Q: What does DFT (r2SCAN) give for Pt2 Sc1 Ti1 in P4/mmm, No. 123?
A: The magnetic moment is 0.00 μB/atom.

Q: What does DFT (r2SCAN) give for In2 Ir1 O5 in P-1, No. 2 (NSP calculation)?
A: The density is 8.33 g cm⁻³, the cohesive energy Ec is 4.59 eV atom⁻¹ and the DOS at the Fermi level is 0.567 per eV per atom.

Q: What does DFT (r2SCAN) give for Cr2AuC in P63/mmc?
A: The volume per atom is 12.6 Å³/atom.

Task: estimate the HSE06+D3 result for C2 O5 Rh1 in Pca21, No. 29.
Answer: magnetic moment 0.00 μB/atom

Q: What does DFT (r2SCAN) give for Ge3 Se4 in P-3, No. 147?
A: The computed energy gap is 0.46 eV.

Task: estimate the diffusion Monte Carlo on cohesion (with LDA's fixed nodes) result for SrI2 in Pbca.
Answer: atomisation energy per atom calculated with diffusion QMC 3.46 eV atom⁻¹
Experiment gives SrI2 (Pbca) a cohesive energy of 3.23 eV per atom (heats of formation).

Q: What does DFT (r2SCAN) give for Be2 C2 Ta1 in P-3m1, No. 164?
A: The shear modulus is 240 GPa and the modulus of elasticity is 553 GPa.

Task: estimate the r2SCAN+rVV10 result for the (1-11) facet of Cr1 Cs10 F1 N15 O5 in P1, No. 1 (NSP calculation) (remark: perhaps lowered by a distortion).
Answer: surface formation energy 0.26 J m-2

Task: estimate the DFT (r2SCAN) result for B1 Ni2 Sc1 in Pnma, No. 62.
Answer: E_form -0.54 eV atom⁻¹

Q: What does DFT (r2SCAN) give for ditantalum nitride in P-3m1, No. 164?
A: The density is 15.58 g cm⁻³, the cohesive energy Ec is 7.81 eV atom⁻¹ and the DOS at the Fermi level is 0.375 per eV per atom.
In experiments on Ta2N (P63/mmc), the cohesive energy is 7.98 eV per atom (atomization enthalpy at 298 K, thermochemical cycle). In experiments on Ta2N (hexagonal), the density is 15.81 g/cm³.

Task: estimate the DFT (r2SCAN) result for Ba2CrRuO6 in P63mc.
Answer: density 6.53 g cm⁻³, E_compound − E_competing phases -30 meV/atom and cohesive energy Ec 5.49 eV atom⁻¹

Q: What does r2SCAN+U give for Au2 Mn2 O5 in C2, No. 5?
A: The density is 8.71 g cm⁻³ and the E_compound − E_competing phases is 26 meV/atom.

Q: What does DFT (r2SCAN) give for Co3Rh8Ga5 in Pm-3m?
A: The maximum local magnetic moment is 2.12 Bohr magnetons, the magnetic polarization J is 0.46 T, the magnitude of the spin polarisation of the Fermi-level density of states is 48 % and the magnetic energy difference ΔE = E_other − EFM (lowest-energy other order) is 43 meV per magnetic atom.

Q: What does DFT (r2SCAN) give for Cu4 Ir1 O4 in I4/m, No. 87?
A: The density is 7.10 g cm⁻³, the E_compound − E_competing phases is 270 meV/atom, the cohesive energy Ec is 4.20 eV atom⁻¹ and the DOS at the Fermi level is 0.33 per eV per atom.

Task: estimate the DFT (r2SCAN) result for BVO in P21/m, No. 11.
Answer: volume per atom 12.6 Å³/atom
Measurements on BiVO4 (Pbcn) find a volume of 13.46 Å³/atom (diffraction).

Task: estimate the r2SCAN+U result for Ga2 Ni2 O5 in Pmma, No. 51.
Answer: volume per atom 10.0 Å³/atom

Q: What does DFT (r2SCAN) give for the (130) facet of C2 Cr2 Nb1 in Cmcm, No. 63?
A: The surface formation energy is 1.85 J m-2.

Q: What does DFT (r2SCAN) give for TiMo3Sn2 in P-3m1 (remark: the magnetic order is undecided)?
A: The maximum local magnetic moment is 0.19 Bohr magnetons, the magnetic polarization J is 0.05 T, the magnitude of the spin polarisation of the Fermi-level density of states is 26 % and the magnetic energy difference ΔE = E_other − EFM (lowest-energy other order) is 1 meV per magnetic atom.

Task: estimate the r2SCAN+U+rVV10 result for Mn(O2)(OH)2·2H2O in P21/c, No. 14.
Answer: maximum local magnetic moment 2.51 Bohr magnetons, magnetic polarization J 0.00 T and magnetic energy difference ΔE = E_other − EFM (lowest-energy other order) -27.7 meV per magnetic atom

Task: estimate the r2SCAN+rVV10 result for WSe3 in P21 (no spin).
Answer: E_form -0.44 eV atom⁻¹

Q: What does DFT (r2SCAN) give for Ge1 Sc2 Te1 in R-3m, No. 166?
A: The magnetic moment is 0.00 μB/atom.

Task: estimate the r2SCAN+rVV10 result for sulfur monoxide in P31, No. 144.
Answer: density 2.00 g cm⁻³, E_compound − E_competing phases 34 meV/atom and cohesive energy Ec 3.73 eV atom⁻¹

Task: estimate the DFT (r2SCAN) result for Fe2 Rh1 Ta1 in Fm-3m, No. 225.
Answer: maximum local magnetic moment 2.83 Bohr magnetons, magnetic polarization J 1.13 T, magnitude of the spin polarisation of the Fermi-level density of states 9 % and magnetic energy difference ΔE = E_other − EFM (lowest-energy other order) 150 meV per magnetic atom

Q: What does DFT (r2SCAN) give for Ca1 Ge1 Mn1 in P4/nmm, No. 129?
A: The volume per atom is 21.4 Å³/atom.
When it is measured, the volume is 21.53 Å³/atom (diffraction).

Q: What does DFT (r2SCAN) give for Cr1 Ga3 N3 V5 in P31m, No. 157?
A: The computed energy gap is 0.00 eV.

Task: estimate the the RPA on formation and cohesion (on r2SCAN's orbitals) result for F6 Hf1 Mg1 in Fm-3m, No. 225.
Answer: formation energy in the random phase approximation -3.91 eV atom⁻¹ and cohesive energy in the random-phase approximation 5.41 eV atom⁻¹

Task: estimate the DFT (r2SCAN) result for Fe4 Mn1 Ti1 in F-43m, No. 216.
Answer: volume per atom 12.9 Å³/atom

Task: estimate the hybrid DFT (HSE06) result for S2 Se2 Th1 Zr1 in P2/m, No. 10.
Answer: computed energy gap 2.03 eV

Task: estimate the DFT (r2SCAN) result for Ba2 Fe1 Mn1 O12 Sr2 Ta1 W1 in Cc, No. 9.
Answer: volume per atom 13.3 Å³/atom

Q: What does r2SCAN+U give for BeMo2O4 in Ima2?
A: The volume per atom is 10.2 Å³/atom.

Task: estimate the DFT (PBEsol) result for Ca4 Co1 Mg1 in F-43m, No. 216.
Answer: shear modulus 15 GPa and modulus of elasticity 38 GPa

Q: What does r2SCAN+rVV10 give for Ir1 O7 Ta2 in Pnma, No. 62?
A: The maximum local magnetic moment is 0.24 Bohr magnetons, the magnetic polarization J is 0.00 T, the magnitude of the spin polarisation of the Fermi-level density of states is 0.00 % and the magnetic energy difference ΔE = E_other − EFM (lowest-energy other order) is -10 meV per magnetic atom.